With rev-vdW-DF2, we obtain for TiTeSe₂ (Pm) an average volume per atom of 23 A^3/atom.
With r²SCAN, we obtain for SnBe₂GePAs₃ (P1) an average volume per atom of 20 A^3/atom.
With PET-OMAD-S (machine-learned potential), we obtain for Cu₄MgCaSr₂Sb₄ (C2/m) (biaxially strained by +1% in the (001) plane) an average volume per atom of 23 A^3/atom.
Calculations on AlAgFBr₃ (P1) with r²SCAN yield an average volume per atom of 29 A^3/atom.
With LDA, we obtain for CrCaS₂ (P4/nmm) an average volume per atom of 19 A^3/atom.
Calculations on SnPbTeSe (Pmm2) (-1% [100] uniaxial strain) with r²SCAN yield an average volume per atom of 32 A^3/atom.
With LDA, we obtain for BaSb₄O₆ (P4/mmm) an average volume per atom of 16 A^3/atom.
As measured, unstrained ScVO4 (I41/amd) has a volume of 11.79 Å³/atom (296 K, diffraction). With vdW-DF3-opt2, we obtain for zircon-type ScVO4 (I41/amd) (-1.2% uniaxial strain along [001]) an average volume per atom of 12 A^3/atom.
Experiment gives Sb2S3 (Pnma) at ambient pressure a volume of 24.33 Å³/atom (225 K, diffraction). Calculations on Sb2S3 (R-3c) (at 1 GPa) with HSE06 yield an average volume per atom of 27 A^3/atom.
Calculations on HfFeNi6 (P4/mmm) with PBEsol yield an average volume per atom of 12 A^3/atom.
Calculations on Ni₂ZrHfSi₄ (P4mm) (P = 2 GPa) with PBEsol yield an average volume per atom of 14 A^3/atom.
Calculations on Ag₂RhSrF₈ (I-4m2) (P = 4 GPa) with PET-OMat-S (machine-learned potential) yield an average volume per atom of 14 A^3/atom.
Calculations on HfZrS3Se (Pm) with SevenNet-0+D3(BJ) (machine-learned potential) yield an average volume per atom of 22 A^3/atom.
Calculations on HgAuY₄ (P4/mmm) with PBEsol yield an average volume per atom of 26 A^3/atom.
Calculations on Zn₄SSe₂Te (Pmm2) (P = 4 GPa) with WC yield an average volume per atom of 22 A^3/atom.
With LDA, we obtain for VAlO3 (P63/mmc) (spins parallel) an average volume per atom of 9 A^3/atom.
Calculations on Ni₈N (P4₂/mnm) with PBEsol yield an average volume per atom of 10 A^3/atom.
Calculations on RhIr₂Te₈ (P-1) with PBEsol yield an average volume per atom of 24 A^3/atom.
Calculations on AlGa₄Sb₅ (Cm) (biaxially strained by -1.6% in the (11-20) plane) with LDA yield an average volume per atom of 27 A^3/atom.
Experimentally, RuTiSi (Ima2) has a volume of 14.16 Å³/atom (diffraction). With PBEsol, we obtain for RuTiSi (P-62m) an average volume per atom of 14 A^3/atom.
Calculations on In₃Cu₅Ni₄ (P3m1) with PBEsol yield an average volume per atom of 13 A^3/atom.
Calculations on Hf₅S₄ (I4/m) with PBEsol yield an average volume per atom of 19 A^3/atom.
With HSE06, we obtain for Ir₂UGe₂ (I4/mmm) (remark: not the ground state; doubtful) an average volume per atom of 18 A^3/atom.
With WC, we obtain for Al₆Ga₂Rh (P-62m) an average volume per atom of 16 A^3/atom.